First-principles data

With HSE06 hybrid DFT, we obtain for Lu2TeS (R-3m) a V/N of 23 Å3/atom.

Calculations on KAlTe2 (P4_2/m) ((001) biaxial strain, ε = -3%) with HSE06 hybrid DFT yield a length of lattice vector a of 7.674 Å, a length of lattice vector c of 6.405 Å, a ρ_calc of 2.829 g/cm3, a ⟨dNN⟩ of 2.832 Å, a shortest K nearest-neighbour distance of 3.468 Å and a maximum first-shell bond length around potassium of 4.158 Å.

With HSE06 hybrid DFT, we obtain for Li5HCl4 (I4/mmm) (under uniaxial strain of -1% in the [110] direction) a computed Eg (direct) of 5.848 eV, an E(ε) − E(0) of 0.221 meV/atom and a uniaxial stress (+ tensile, − compressive) of -0.455 GPa.

Calculations on ScSiGe (Cmcm) with RPA@r²SCAN yield a heat of formation of -0.4 eV/atom.

Calculations on La2FeTe (R-3m) (cell parameters taken from La2GaTe) with DFT (PBEsol) yield a magnetic moment of 0.3 Bohr magnetons per atom.

Calculations on Y2SiCrO8 (I-4) with MACE-MPA-0 (machine-learned potential) yield a V/N of 12 Å3/atom.

With SevenNet-l3i5+D3(BJ) (machine-learned potential), we obtain for Al2PbZrO6 (R3) a lowest optical phonon frequency at Γ (imaginary shown as negative) of 110.7 cm^-1.

With PBEsol+DMFT, we obtain for antiperovskite tetracobalt nitride (uniaxially strained by +2% along [001], zero transverse strain) a largest long-lived d-shell local moment in the paramagnetic state of 1.722 μB and a largest instantaneous d-electron local moment of 1.916 μB.

With HSE06+D3, we obtain for InGa3Te2Se2 (Cm) (under uniaxial strain of -3% in the [010] direction) a computed Eg (direct) of 1.109 eV, an E(ε) − E(0) of 6.460 meV/atom and a uniaxial stress (+ tensile, − compressive) of -2.317 GPa.

Calculations on YWO4 (Cmmm) with SevenNet-l3i5 (machine-learned potential) (remark: without LO-TO splitting) yield a highest-frequency Γ mode without LO–TO splitting of 741 cm^-1.

With HSE06+D3(BJ), we obtain for C4H9NO2Se (P-1) (at 1.5 gigapascals) a computed band gap of 5.0 eV.

With HSE06 hybrid DFT, we obtain for In2SnC (P6_3/mmc) an average DOS within approximately ±0.2 eV of the Fermi level of 0.208 states/eV per atom.

Calculations on SrYFe2O5 (P4/mmm) with DFT (PBEsol) yield a V/N of 11 Å3/atom.

With DFT-LDA, we obtain for AlPS2 (P2/c) an average DOS within approximately ±0.2 eV of the Fermi level of 0.210 states/eV per atom.

Calculations on CaIrPb2 (Cmcm) ((001) biaxial strain, ε = +1%) with HSE06 hybrid DFT yield an average DOS within approximately ±0.2 eV of the Fermi level of 0.400 states/eV per atom, an E(ε) − E(0) of 1.074 meV/atom and a mean in-plane stress σ∥ (positive = tensile) of 0.757 GPa.

With SCAN, we obtain for CaZnSSe (P6_3mc) a hole effective mass (harmonic mean over directions) of 0.484 m0.

With TPSS, we obtain for Hf3Zr3RuSb2 (P-62m) a computed band gap of 0.0 eV.

With HSE06 hybrid DFT, we obtain for NpCuNO (P4/nmm) a highest spin moment of any atom of 3.117 μB.

With HSE06 hybrid DFT, we obtain for TaPd2Ni (I4/mmm) an average DOS within approximately ±0.2 eV of the Fermi level of 0.283 states/eV per atom, an average Fermi velocity of 6.391 10⁵ m/s, a G_VRH of 100.2 GPa, an E_Hill of 263.1 GPa, a single-crystal elastic constant C11 of 318.5 GPa and a single-crystal elastic constant C12 of 208.2 GPa.

Calculations on tungsten oxytetrachloride (I4) with rev-vdW-DF2 yield a V/N of 23 Å3/atom. Experiment gives it a volume of 23.94 Å³/atom (diffraction).

With r2SCAN meta-GGA, we obtain for Co2FeSi (P4/mmm) an average DOS within approximately ±0.4 eV of the Fermi level of 0.504 states/eV per atom, a spin polarisation of the electronic states near the Fermi level of -36.61 % and a highest spin moment of any atom of 3.058 μB. As measured, Co2FeSi (L2_1 full Heusler, Fm-3m) has an ordered moment of 2.6 μB (for Fe, 300 K, XMCD at L2).

With DFT (PBEsol), we obtain for FePt6Ni (P4/mmm) ((001) biaxial strain, ε = +2%) an average DOS within approximately ±0.2 eV of the Fermi level of 1.163 states/eV per atom, a spin polarisation of the electronic states near the Fermi level of -24.05 %, a highest spin moment of any atom of 3.160 μB, an E(ε) − E(0) of 10.20 meV/atom and a mean in-plane stress σ∥ (positive = tensile) of 5.623 GPa.

Calculations on SrP3 (C2/m) (at 1 gigapascals) with r2SCAN meta-GGA yield a spectral reflectance at 589 nm of 33.44 %, a real part of the complex refractive index at 589 nm of 3.656, an absorption index k at 589 nm of 0.541, a real part of the complex refractive index at 193 nm of 2.079 and an absorption index k at 193 nm of 2.270.

Calculations on Ca2GaNbO6 (I4/m) with WC (remark: doubtful: it includes the strain energy of another functional's geometry) yield a heat of formation of -2.8 eV/atom.

With DFT-LDA, we obtain for Cu4PbGeS4Se2 (Cm) an average DOS within approximately ±0.4 eV of the Fermi level of 0.308 states/eV per atom.

With MACE-MPA-0 (machine-learned potential), we obtain for Cd3Be5S4Se4 (P3m1) a G_VRH of 17.75 GPa, an E_Hill of 48.78 GPa, a single-crystal elastic constant C11 of 90.68 GPa, a single-crystal elastic constant C12 of 41.94 GPa, a single-crystal elastic constant C13 of 45.76 GPa and a single-crystal elastic constant C33 of 150.1 GPa.

With r2SCAN meta-GGA, we obtain for tungsten bronze K2LaNb5O15 a length of lattice vector a of 12.62 Å, a length of lattice vector c of 3.919 Å, a ρ_calc of 4.900 g/cm3, a ⟨dNN⟩ of 2.053 Å, a shortest O nearest-neighbour distance of 1.894 Å and a maximum first-shell bond length around oxygen of 2.075 Å.

With HSE06 hybrid DFT, we obtain for AlIn (Pmma) an average DOS within approximately ±0.4 eV of the Fermi level of 0.403 states/eV per atom.

Calculations on C10H8Cl2F2N2Pt (P-1) (at 1 gigapascals) with DFT-LDA (remark: doubtful) yield a hole effective mass (harmonic mean over directions) of 6.957 m0.

Calculations on Mg3Pb4S7 (R-3m) (at 6 gigapascals) with PET-MAD-S 1.6 (machine-learned potential) yield a V/N of 21 Å3/atom.

With PET-OMat-S (machine-learned potential), we obtain for La3BiSe2 (P-3m1) (at 1.5 GPa) a V/N of 30 Å3/atom.

With r2SCAN meta-GGA, we obtain for K2NiF4-type La2NiO4 (remark: not the ground state) a V/N of 13 Å3/atom. In the lab, it shows a volume of 13.61 Å³/atom (diffraction).